Calculated properties

Cd3PAs in Cmme, orthorhombic by PET-MAD-S 1.6 (machine-learned potential) → GH 20.01 GPa, Hill Young's modulus EH 53.74 GPa
Pb3STe2 in P-3m1, trigonal by SevenNet-l3i5 (machine-learned potential) → GH 20.86 GPa, Hill Young's modulus EH 53.58 GPa, elastic stiffness constant C11 66.61 GPa, elastic stiffness constant C12 24.74 GPa, elastic stiffness constant C13 32.50 GPa, elastic stiffness constant C33 59.28 GPa
TiMoCo4 in P-6m2, hexagonal by EAM (force field) → GH 58.85 GPa, Hill Young's modulus EH 157.6 GPa, elastic stiffness constant C11 259.1 GPa, elastic stiffness constant C12 122.2 GPa, elastic stiffness constant C13 112.0 GPa, elastic stiffness constant C33 256.8 GPa
S (sulfur) in P3121, trigonal by LDA (remark: doubtful: it relaxed to a cell whose proportions differ from the given one's by over 8%) → GH 13.73 GPa, Hill Young's modulus EH 34.95 GPa, elastic stiffness constant C11 24.17 GPa, elastic stiffness constant C12 10.16 GPa, elastic stiffness constant C13 24.99 GPa, elastic stiffness constant C33 142.2 GPa; vs observed: S (Fddd): Young's modulus = 19.5 GPa; S (orthorhombic, Fddd): shear modulus = 5.3 GPa (single crystal, 298 K, isotropic average)
chalcopyrite silver indium telluride by r2SCAN → GH 14.30 GPa, Hill Young's modulus EH 38.71 GPa, elastic stiffness constant C11 56.72 GPa, elastic stiffness constant C12 39.11 GPa, elastic stiffness constant C13 38.10 GPa
Zr2CO in P4/mmm by MACE-MPA-0 (machine-learned potential) → GH 115.4 GPa, Hill Young's modulus EH 300.4 GPa, elastic stiffness constant C11 401.0 GPa, elastic stiffness constant C12 207.8 GPa, elastic stiffness constant C13 141.3 GPa, elastic stiffness constant C33 487.7 GPa
InGa2Sb3 in I-4m2 by LDA (remark: doubtful) → GH 27.76 GPa, Hill Young's modulus EH 70.74 GPa, elastic stiffness constant C11 92.66 GPa, elastic stiffness constant C12 24.42 GPa, elastic stiffness constant C13 38.75 GPa, elastic stiffness constant C33 80.01 GPa
HfTeF2 in P4/mmm by RPBE → GH 36.83 GPa, Hill Young's modulus EH 94.65 GPa, elastic stiffness constant C11 187.3 GPa, elastic stiffness constant C12 9.65 GPa, elastic stiffness constant C13 10.70 GPa, elastic stiffness constant C33 225.9 GPa
GaB4N4P in R3m by PET-OMat-S (machine-learned potential) → GH 177.4 GPa, Hill Young's modulus EH 426.1 GPa, elastic stiffness constant C11 419.9 GPa, elastic stiffness constant C12 136.8 GPa, elastic stiffness constant C13 89.75 GPa, elastic stiffness constant C33 696.0 GPa
ordered In0.2Ga0.8N in Imm2, orthorhombic by SevenNet-l3i5 (machine-learned potential) → GH 79.21 GPa, Hill Young's modulus EH 204.3 GPa
In2BPAs2 in I-4m2, tetragonal by PBE (remark: doubtful) → GH 32.84 GPa, Hill Young's modulus EH 84.72 GPa, elastic stiffness constant C11 108.0 GPa, elastic stiffness constant C12 36.42 GPa, elastic stiffness constant C13 49.42 GPa, elastic stiffness constant C33 122.6 GPa
alpha-quartz SiO2 in P3221 by PBE+D3(BJ) → GH 41.27 GPa, Hill Young's modulus EH 90.13 GPa, elastic stiffness constant C11 78.58 GPa, elastic stiffness constant C12 9.55 GPa, elastic stiffness constant C13 13.56 GPa; vs observed: shear modulus = 44.3 GPa (295 K, Voigt-Reuss-Hill average of measured elastic constants), Young's modulus = 76 GPa (quartz, single crystal, whisker, along whisker axis), C11 = 86.8 GPa (α-quartz, single crystal, 293 K, ultrasonic), C12 = 6.98 GPa (α-quartz, single crystal), C13 = 11.93 GPa (α-quartz)
SrCaVO4 in I4mm, tetragonal by MACE-MPA-0 (machine-learned potential) → GH 54.91 GPa, Hill Young's modulus EH 143.9 GPa, elastic stiffness constant C11 177.1 GPa, elastic stiffness constant C12 74.17 GPa, elastic stiffness constant C13 108.9 GPa, elastic stiffness constant C33 222.7 GPa
ordered InP0.5As0.25Sb0.25 in Pm, monoclinic by PET-OMat-S+D3(BJ) (machine-learned potential) → GH 24.94 GPa, Hill Young's modulus EH 64.71 GPa, νH 0.297, HV (empirical estimate) 3.766 GPa, vL (polycrystal) 4.073 km/s, transverse acoustic velocity vT in polycrystalline form 2.188 km/s
ordered Hf0.5Zr0.5N in P4/nmm, tetragonal by PET-MAD-S 1.6 (machine-learned potential) → GH 133.0 GPa, Hill Young's modulus EH 331.2 GPa, elastic stiffness constant C11 384.5 GPa, elastic stiffness constant C12 191.5 GPa, elastic stiffness constant C13 75.87 GPa, elastic stiffness constant C33 492.0 GPa
TaWSi2 in P4/mmm by MACE-MPA-0 (machine-learned potential) → GH 58.25 GPa, Hill Young's modulus EH 148.9 GPa, elastic stiffness constant C11 218.2 GPa, elastic stiffness constant C12 184.3 GPa, elastic stiffness constant C13 -28.44 GPa, elastic stiffness constant C33 324.2 GPa